Calculations on an ultrathin sheet of FeOCl-type zirconium nitride chloride (thickness of 3 layers) with TM yield a theoretical minimum direct band gap of 1.926 eV. Measurements on bulk ZrNCl (R-3m) find a smallest direct gap of 3.4 eV (at an unstated temperature, by optical absorption).
With r2SCAN+D3(BJ), we obtain for an ultrathin sheet of ordered Hf0.6Zr0.4S0.8Se1.2 (No. 8) (thickness of 2 layers) a theoretical minimum direct band gap of 0.980 eV.
Calculations on a (100) slab of strontium calcium germanide (SrCaGe) (No. 129) (12.2 Å thin film) with TASK yield a theoretical minimum direct band gap of 1.125 eV.
Calculations on the ordered Mg0.5Zn0.5O(100) surface (No. 51) (6.4 Å thin film) with GW (G₀W₀@r2SCAN) yield a theoretical minimum direct band gap of 5.005 eV. In experiments on Mg0.5Zn0.5O (alloy, P63mc), the band gap is 4.5 eV (film).
With HSEsol, we obtain for strontium magnesium antimonide (Sr2MgSb2) (No. 36) a theoretical minimum direct band gap of 1.619 eV.
With PBEsol+D3(BJ), we obtain for In2SeS (Imm2) a theoretical minimum direct band gap of 0.592 eV.
Calculations on the barium thioaluminate(100) surface (No. 125) (11.5 Å thin film) with rev-vdW-DF2 yield a theoretical minimum direct band gap of 3.143 eV. When bulk BaAl2S4 (cubic, Pa-3) is measured, the band gap is 4.1 eV.
Calculations on a (010) slab of lanthanum tungsten nitride (La2WN4) (No. 70) (8.0 Å thin film) with HSE06 yield a theoretical minimum direct band gap of 1.824 eV.